First-principles data

SevenNet-l3i5 (machine-learned potential) run on SnGeO4 (Cmmm) (remark: without LO-TO splitting) finished: ω_max(Γ) = 751 cm-1
DFT (PBE) run on InGaAlAs3 (P3m1) (remark: without LO-TO splitting) finished: ω_max(Γ) = 344 cm-1
DFT (PBEsol) run on NaBiO3 (sodium metabismuthate) (R3c), on the lattice of NaNbO3 (remark: without LO-TO splitting) finished: ω_max(Γ) = 717 cm-1
GFN1-xTB (tight binding) run on anatase TiO2 (I41/amd), +1% uniaxial strain along [001] (remark: without LO-TO splitting) finished: ω_max(Γ) = 539 cm-1; vs experimental value: unstrained TiO2 (anatase, I41/amd): highest zone-centre phonon = 639 cm⁻¹ (powder, Raman)
DFT (PBE) run on zinc-blende SiGe (F-43m), +2.4% biaxial strain in the (110) plane, other dimensions held (remark: without LO-TO splitting) finished: ω_max(Γ) = 387 cm-1; vs experimental value: Si0.5Ge0.5 (diamond-type random alloy, Fd-3m): highest zone-centre phonon = 490 cm⁻¹ (film, 300 K, Raman scattering)
SevenNet-l3i5 (machine-learned potential) run on La2ScGaO6 (Fm-3m) (remark: without LO-TO splitting) finished: ω_max(Γ) = 785 cm-1
MACE-MPA-0+D3(BJ) (machine-learned potential) run on SiSe2 (I-42d), on the lattice of SiS2 (remark: without LO-TO splitting) finished: ω_max(Γ) = 445 cm-1; vs experimental value: unstrained SiSe2 (bulk chain structure of edge-sharing tetrahedra, Ibam): highest zone-centre phonon = 515 cm⁻¹ (Raman)
PET-OMat-S (machine-learned potential) run on SnSi4C5 (I-4) (remark: without LO-TO splitting) finished: ω_max(Γ) = 802 cm-1